Simulation summary

Crystal; Symmetry; System; Functional; Volume [Å³ per atom]; measured
SrZrF₆; Cmme; -; PET-MAD-S 1.6 (machine-learned potential); 13.7; -
A15 Zr3Au; Pm-3n; -; PET-OMAD-S (machine-learned potential); 20.2; volume 20.64 Å³/atom (diffraction)
Rb₂InBiI₆; R-3; (11-20) in-plane biaxial strain of -2.4%; DFT-PBEsol; 45.3; -
tetragonal HfO₂; -; -; DFT-HSE06; 10.9; HfO2 (P21/c): volume 11.53 Å³/atom (diffraction)